crystal; space group; method; volume per atom [Å^3/atom]; experiment
tetragonal Hf2TaGe2; No. 127; DFT (r2SCAN); 17.9; -
hexagonal CaCuSb; No. 194; DFT (r2SCAN); 23.3; volume = 23.29 Å³/atom (diffraction)
orthorhombic hafnium carbodiimide (Hf(CN2)2); No. 60; DFT (r2SCAN); 16.1; -
hexagonal ordered W0.875Mo0.125Se2; No. 187; r2SCAN+rVV10; 20.7; -
monoclinic Ti4CO5; No. 12; r2SCAN+rVV10; 10.7; -
orthorhombic Dy2TeSe2; No. 71; r2SCAN+rVV10; 31.5; -
NbVP; Pnma; DFT (r2SCAN); 13.9; -
tetragonal MoPd7; No. 123; DFT (r2SCAN); 14.8; -
monoclinic SrFeSbO5; No. 15; r2SCAN+U; 13.7; -
hexagonal LiAu3Sn4; No. 186; DFT (r2SCAN); 22.9; volume = 22.36 Å³/atom (diffraction)
rhombohedral MgGe(BO3)2; No. 148; hybrid DFT (HSE06); 8.7; -
Ba2Ag3InSn4; P-4m2; DFT (r2SCAN); 28.0; -